Simulation summary

NbTa₅ (P2/m, No. 10) | r2SCAN meta-GGA | atomic volume 18.1 Å3/atom
YSc2N3 (P-3m1) | DFT (PBE) | atomic volume 12.5 Å3/atom
S₈VW₃ (Pmm2, No. 25) | PBE+D3(BJ) | atomic volume 17.1 Å3/atom
Ruddlesden-Popper Ba2SnO4 (I4/mmm), +1.5% biaxial strain in the (001) plane | PET-OMat-S (machine-learned potential) | atomic volume 17.4 Å3/atom [experiment: unstrained Ba2SnO4 (I4/mmm): volume = 16.17 Å³/atom (diffraction)]
CdMgS₄Zn₂ (P3m1, No. 156) | PBE+D3(BJ)+U | atomic volume 21.1 Å3/atom
BaCaO₆Ti₂ (Pmm2, No. 25) | DFT (PBE) | atomic volume 13.0 Å3/atom
B₈CrMo (C2/m, No. 12) | DFT (PBEsol) | atomic volume 7.9 Å3/atom
ordered Zr₀.₁₂₅Hf₀.₈₇₅Si (Pmmm, No. 47) | DFT (PBEsol) | atomic volume 17.1 Å3/atom
2H-GaP, +1% strain applied along the [112̄0] axis | DFT (PBE) | atomic volume 21.1 Å3/atom [experiment: unstrained GaP (F-43m): volume = 20.24 Å³/atom (diffraction)]
MgNiO2 (Fd-3m) | DFT (PBE) | atomic volume 9.5 Å3/atom
Bi₂CuNi₅ (Amm2, No. 38) | MACE-MPA-0 (machine-learned potential) | atomic volume 14.6 Å3/atom
Pd₂Si (P6₃/mmc, No. 194) | PET-OMat-S (machine-learned potential) | atomic volume 14.4 Å3/atom [experiment: Pd2Si (P-62m): volume = 13.94 Å³/atom (diffraction)]
Fe (Fm3̄m, No. 225) | DFT-LDA (remark: doubtful) | atomic volume 9.7 Å3/atom [experiment: volume = 11.58 Å³/atom (diffraction)]
GaInPSb (Pmm2, No. 25), (001) in-plane biaxial strain of -2.4% | PET-OMAD-S+D3(BJ) (machine-learned potential) | atomic volume 25.4 Å3/atom
NiTm₂Y (Pnma, No. 62) | DFT (PBE) | atomic volume 25.1 Å3/atom
InAl4P5 (R3m) | PET-OMat-S (machine-learned potential) | atomic volume 21.9 Å3/atom
ordered Mg₀.₅Zn₀.₅O (Fd3̄m, No. 227) | MACE-MPA-0 (machine-learned potential) | atomic volume 9.9 Å3/atom
In2GaSb2As (Imm2) | WC | atomic volume 30.4 Å3/atom
MgSSe₃Zn₃ (Pm, No. 6), (001) in-plane biaxial strain of -1% | MACE-MPA-0 (machine-learned potential) | atomic volume 23.5 Å3/atom
C₃Ge₂Si₅ (R3m, No. 160), (0001) in-plane biaxial strain of +2% | DFT (PBE) | atomic volume 14.3 Å3/atom
AsCu₅ (R32, No. 155) | SevenNet-l3i5 (machine-learned potential) | atomic volume 12.7 Å3/atom
HfMnV (Imma, No. 74), +1% strain applied along the [001] axis | DFT (PBE) | atomic volume 15.2 Å3/atom
MgO2 (Pa-3), +1% biaxial strain in the (110) plane | LAK | atomic volume 9.6 Å3/atom
S₂Zr (Pca2₁, No. 29) | PET-MAD-S 1.6 (machine-learned potential) | atomic volume 20.2 Å3/atom
ISSb (Pnma, No. 62), +1.5% strain applied along the [001] axis | PET-OMAD-S+D3(BJ) (machine-learned potential) | atomic volume 26.5 Å3/atom [experiment: unstrained ISSb (Pnma): volume = 29.49 Å³/atom (diffraction)]
Al₆As₅P (Pm, No. 6), (001) in-plane biaxial strain of -1.5% | GFN1-xTB (tight binding) | atomic volume 21.2 Å3/atom
HfS₃ (P2₁/m, No. 11) | r²SCAN+D3(BJ) | atomic volume 20.2 Å3/atom
SrSnO3 (Imma) | MACE-MPA-0+D3(BJ) (machine-learned potential) | atomic volume 13.5 Å3/atom [experiment: SrSnO3 (Pnma): volume = 13.07 Å³/atom (diffraction)]
CN₂Sr₆Te (P4/mmm, No. 123), under 2 GPa pressure | DFT (PBEsol) | atomic volume 24.4 Å3/atom
Hg₃Pb₅S₄Se₄ (R3m, No. 160) | revPBE+D3(BJ) | atomic volume 33.3 Å3/atom
CaNi₁₀Zr (P6/mmm, No. 191) | PET-OMat-S (machine-learned potential) | atomic volume 13.1 Å3/atom
ordered Sn₀.₂₅Si₀.₂₅Ge₀.₅ (C2/m, No. 12) | DFT (PBE) | atomic volume 25.7 Å3/atom